DFT results

## BeHgGe2As4 in Ama2, No. 40
r2SCAN results
volume per atom: 22.5 Å^3/atom

## Ni2S3 in R-3m, at 4.5 GPa
r2SCAN+D3(BJ) results
lattice parameter a: 3.327 Å
c: 43.72 Å
density ρ: 5.076 g/cc
average distance from each atom to its closest neighbor: 2.193 Å
mean first-shell distance at the Ni site: 2.200 Å

## CsRbBa2P2 in P-4m2
PBEsol results
remark: doubtful
static dielectric constant ε0: 12.4

## YB6 in Pm-3m, -1% biaxial strain in the (110) plane
vdW-DF-cx results
DOS within ~0.2 eV of EF: 0.121 states/eV per atom

## Ru2BiO6 in P-31m, +3% biaxial strain in the (0001) plane
LAK results
remark: doubtful: the average over energy may be far from the value at the Fermi level itself, and can even change the other way
DOS within ~0.2 eV of EF: 0.743 states/eV per atom

## In4GaSb5 in I-4, No. 82
PBEsol results
calculated bandgap energy: 0.00 eV
experiment: Ga0.2In0.8Sb (alloy, F-43m): band gap 0.23 eV (polycrystal, 300 K, electrical and optical)

## Mn3FeCo4 in Pmmm, No. 47
PET-OMat-S (machine-learned potential) results
E_form: -0.06 eV per atom

## Co3Au2AgPb2 in Amm2, No. 38
PET-OMat-S (machine-learned potential) results
E_form: 0.33 eV per atom

## InSbSe2 in R-3m, No. 166
LDA results
lowest q = 0 optical phonon frequency ν_opt (minus sign if imaginary): 66.80 1/cm

## CoNi7 in P-6m2
r2SCAN results
E_form: 0.04 eV per atom

## In4BPSb4 in R3m
r2SCAN results
density ρ: 5.357 g/cc
average distance from each atom to its closest neighbor: 2.623 Å
lattice parameter a: 4.424 Å
c: 54.20 Å
mean distance d_avg of the 4 nearest atoms from the B site: 2.514 Å

## Ir3Ge4 in R-3m, No. 166
optPBE-vdW results
E_form: -0.19 eV per atom

## MgAg2Cd in P4/mmm, No. 123
LDA results
volume per atom: 17.1 Å^3/atom
experiment: MgAg2Cd (Fm-3m): volume 18.29 Å³/atom (diffraction)

## As2SSe2 in C2/m, at 2 GPa
HSE06+D3(BJ) results
reflectivity R(λ = 589 nm): 49.39 %
refractive index at 589 nm: 5.179
refractive index at 193 nm: 1.166
imaginary refractive index (193 nm): 2.163
experiment: As2SSe2 (amorphous) at ambient pressure: refractive index 2.7 (at 1550 nm)

## Nb2VN3 in Cm
MACE-MPA-0 (machine-learned potential) results
volume per atom: 10.2 Å^3/atom

## FePd3Cu in Cmcm, No. 63
PBEsol results
DOS within ~0.2 eV of EF: 0.553 states/eV per atom
spin polarization near the Fermi level: -43.46 %
G_VRH: 72.23 GPa
polycrystalline Young's modulus (Hill): 192.7 GPa
largest single-site spin moment (m_max): 3.237 Bohr magnetons
νH: 0.334